Computed values

r²SCAN+D3(BJ)-ATM gives ScHf2B6 in P6/mmm a mean atomic volume of 10 Å³/atom.
SevenNet-l3i5 (machine-learned potential) gives VSnO2 in R-3m a mean atomic volume of 14 Å³/atom.
DFT (LDA) gives rhombohedral ordered Cd<sub>0.25</sub>Zn<sub>0.75</sub>Se<sub>0.25</sub>Te<sub>0.75</sub> in R3m, No. 160 (2 GPa) a mean atomic volume of 26 Å³/atom.
optPBE-vdW gives RhNiAl2 in Cmmm a mean atomic volume of 13 Å³/atom.
WC predicts that triclinic Ca<sub>3</sub>Hf<sub>3</sub>P<sub>4</sub>Sb<sub>2</sub> in P-1, No. 2 has a mean atomic volume of 22 Å³/atom.
DFT (LDA) predicts that hexagonal Al<sub>2</sub>CaNi<sub>3</sub> in P6/mmm, No. 191 has a mean atomic volume of 14 Å³/atom.
DFT-PBEsol gives ZnSiN2 in I-42d (+1% biaxial strain in the (110) plane) a mean atomic volume of 10 Å³/atom.
DFT-PBEsol predicts that orthorhombic AlBa<sub>2</sub>Ge<sub>4</sub>Ni<sub>3</sub> in C222, No. 21 has a mean atomic volume of 20 Å³/atom.
DFT-PBEsol predicts that In2GaAlP4 in P3m1 (at 6 GPa) has a mean atomic volume of 21 Å³/atom.
OFR2 gives rock-salt NSc ((110) in-plane biaxial strain of -3%) a mean atomic volume of 11 Å³/atom. In the lab, unstrained NSc (Fm-3m) shows a volume of 11.46 Å³/atom (diffraction).
DFT-PBEsol gives CsCl-type AlIr a mean atomic volume of 13 Å³/atom.
DFT-PBEsol gives monoclinic Ag<sub>2</sub>GeHgS<sub>3</sub>Te in Cm, No. 8 ((001) in-plane biaxial strain of -1.5%) a mean atomic volume of 24 Å³/atom.
DFT (LDA) gives rhombohedral ordered W<sub>0.5</sub>Mo<sub>0.5</sub>S<sub>2</sub> in R3m, No. 160 a mean atomic volume of 17 Å³/atom.
r²SCAN+SOC gives hexagonal PtRu<sub>5</sub> in P-62m, No. 189 a mean atomic volume of 14 Å³/atom.
DFT (r2SCAN) gives Sn4STe3 in R-3m a mean atomic volume of 30 Å³/atom.
DFT (r2SCAN) gives tetragonal Cu<sub>2</sub>Ti<sub>3</sub>W in P4/mmm, No. 123 a mean atomic volume of 15 Å³/atom.